First-principles data

formula  space group  case  theory  result  observed
hexagonal Ta$_2$Be$_3$Zn  P6$_3$/mmc, #194  (0001)-oriented surface  r2SCAN+rVV10  γ$_{surf}$ 2.87 J/m2  -
Al4CO4  Cmc21  -  DFT-HSE06  net magnetic moment μ 0.00 Bohr magnetons per atom  -
FeCoSi2  P21  -  PBEsol, Reuss's bound at 300 K  PBEsol Reuss bulk modulus K$_R$ at 300 K 223.4 GPa  -
hexagonal Ta$_2$MnFe$_3$  P6$_3$/mmc, #194  -  DFT-r2SCAN  maximum atomic magnetic moment μ$_{max}$ 2.60 Bohr magnetons; spontaneous magnetization 0.30 T; magnitude of the spin polarisation P at the Fermi energy 1 %; energetic preference for ferromagnetism over the lowest-lying alternative ordering -25 meV per magnetic atom  -
monoclinic Bi$_3$InTa$_4$O$_{16}$  P2, #3  (011)-oriented surface  DFT-r2SCAN  γ$_{surf}$ 0.91 J/m2  -
trigonal ordered CdSe$_{0.8}$S$_{0.2}$  P3m1, #156  -  DFT-r2SCAN  lattice contribution to the thermal conductivity at 300 K, maximized over direction (Boltzmann equation, r2SCAN functional) 5.88 W/(m K)  -
orthorhombic Ba$_2$La$_2$O$_5$  Pbam, #55  -  DFT-r2SCAN  calculated direct gap E$_g$^dir 3.09 eV  -
B33 HfNi  Cmcm  -  DFT-r2SCAN  shear modulus G 35 GPa; modulus of elasticity 98 GPa  -
orthorhombic SrCd$_2$O$_3$  Immm, #71  -  DFT-HSE06  volume per atom 15.0 Å³/atom  -
Cu3V2O8  P-1  -  Boltzmann equation in the hybrid HSE06  relative coherence contribution to the lattice thermal conductivity at 300 K (BTE, HSE06) 4.55 %; mean relative phonon linewidth at 300 K (HSE06) 1.9 %  -
tetragonal AgInSnS$_4$  P4$_1$22, #91  -  DFT-r2SCAN  shear modulus G 24 GPa; modulus of elasticity 65 GPa  -
orthorhombic CaNi$_4$O$_6$  Cmcm, #63  -  DFT-r2SCAN  formation energy per atom -1.48 eV per atom  -
orthorhombic Ca$_5$Al$_6$O$_{14}$  Cmc2$_1$, #36  -  DFT-r2SCAN  incompressibility 112 GPa  -
monoclinic ordered Na$_{0.5}$Li$_{0.5}$GaSi$_2$O$_6$  C2, #5  -  Boltzmann equation in r2SCAN  off-diagonal fraction κ$_{OD}$/κ$_L$ at 300 K (BTE, r2SCAN) 16.89 %; lattice thermal conductivity anisotropy ratio κ$_{max}$/κ$_{min}$ at 300 K (BTE, r2SCAN) 1.67; lowest directional κ$_L$ at 300 K (r2SCAN) 3.18 W/(m K); average relative linewidth ⟨Γ/ω⟩ at 300 K from the r2SCAN phonon Boltzmann equation 3.06 %; isotropic average of the lattice thermal conductivity tensor at 300 K (Boltzmann transport, r2SCAN meta-GGA) 4.01 W/(m K)  -
CrVO$_4$-III  -  -  DFT-r2SCAN  volume per atom 11.5 Å³/atom  volume 11.38 Å³/atom (diffraction)
rhombohedral Sb$_2$SeS$_2$  R$\bar{3}$m, #166  (0001)-oriented surface  r2SCAN+rVV10  VBM depth below vacuum 5.91 eV  -